First-principles data

Pd3CuGa2 (Ibam) was studied in r2SCAN, where its formation enthalpy equals -0.50 eV/atom.
Within r2SCAN, HfTi2Ni9 (P4/mmm) is found to have a formation enthalpy of -0.45 eV/atom.
Bi1 Cl8 Pb2 Rb1 (P2/m) was studied in r²SCAN+rVV10, where its formation enthalpy equals -1.48 eV/atom.
CuBe2Cl6 (C2/c) was studied in r²SCAN+rVV10, where its formation enthalpy equals -1.36 eV/atom.
Au1 Pt2 Sc3 (P4/mmm) was studied in r2SCAN, where its formation enthalpy equals -1.16 eV/atom.
Within r2SCAN, La2HfRh4Ge3 (P-4m2) is found to have a formation enthalpy of -0.96 eV/atom.
Ga1 Ir1 Se3 (Pnma) was studied in r2SCAN, where its formation enthalpy equals -0.54 eV/atom.
Within r2SCAN, Ca3B2N4 (C2/m) is found to have a formation enthalpy of -1.27 eV/atom. When Ca3B2N4 (phase not stated) is measured, the formation enthalpy is -1062.1 kJ/mol (298 K, oxide melt solution calorimetry).
Y4AuGa3 (Pmm2) was studied in r2SCAN, where its formation enthalpy equals -0.78 eV/atom.
Within r²SCAN+rVV10, Dy1 Rb3 Tb2 Te6 (C2/m) is found to have a formation enthalpy of -1.66 eV/atom.
Within r2SCAN, Br1 H1 Hg2 O2 (Cmmm) is found to have a formation enthalpy of -0.56 eV/atom.
Ni1 Pt1 (P-6m2) was studied in r2SCAN, where its formation enthalpy equals -0.03 eV/atom. In the lab, Ni1 Pt1 (P4/mmm) shows a formation enthalpy of -19 kJ/mol, or -0.096 eV/atom (298 K, calorimetry).
Within r2SCAN, La4 Sn3 Zr1 (I4/mcm) is found to have a formation enthalpy of -0.81 eV/atom.
Within r2SCAN, Ga1 In2 Ti3 (Cmmm) is found to have a formation enthalpy of -0.32 eV/atom.
CaScIrO6 (P-31c) was studied in r2SCAN, where its formation enthalpy equals -2.08 eV/atom.
Bi1 Rh2 Te2 (P6_3/mmc) was studied in r²SCAN+rVV10, where its formation enthalpy equals -0.33 eV/atom.
Ba2 Br1 Eu1 O3 (P4/nmm) was studied in r2SCAN, where its formation enthalpy equals -2.88 eV/atom.
Within r²SCAN+rVV10, PtTe2Br (C2/m) is found to have a formation enthalpy of -0.43 eV/atom.
Within r2SCAN, Au2 Ga2 La1 (I4/mmm) is found to have a formation enthalpy of -0.73 eV/atom.
Within r2SCAN, Sr4Ca3Pd2 (C2/m) is found to have a formation enthalpy of -0.32 eV/atom.
LaBiF6 (Amm2) was studied in r2SCAN, where its formation enthalpy equals -3.54 eV/atom.
Within r2SCAN, HfZrTiNi4As4 (Pm) is found to have a formation enthalpy of -0.81 eV/atom.
Rb4Au2BiP (Amm2) was studied in r²SCAN+rVV10, where its formation enthalpy equals -0.51 eV/atom.
Within r²SCAN+U+rVV10, CsYMnI6 (P312) is found to have a formation enthalpy of -1.37 eV/atom.
Mn1 Ni1 O12 V4 (C2) was studied in r²SCAN+U, where its formation enthalpy equals -2.22 eV/atom.
Within r²SCAN+U+rVV10, Ag1 Cl4 Co1 (P2/c) is found to have a formation enthalpy of -0.76 eV/atom.
K2MnP2S7 (P-1) was studied in r²SCAN+rVV10, where its formation enthalpy equals -0.86 eV/atom.
Within r2SCAN, Bi1 In3 Mg12 (P4/mmm) is found to have a formation enthalpy of -0.11 eV/atom.
Ca1 In1 (I4/mmm) was studied in r2SCAN, where its formation enthalpy equals -0.59 eV/atom.
Within r²SCAN+U+rVV10, Ga2 I8 Mn1 (C2/m) is found to have a formation enthalpy of -0.62 eV/atom.
H2 Mg5 O6 (P-3m1) was studied in r²SCAN+rVV10, where its formation enthalpy equals -2.58 eV/atom.
Within r2SCAN, Ge2 Ru1 Zr2 (C2/m) is found to have a formation enthalpy of -0.80 eV/atom.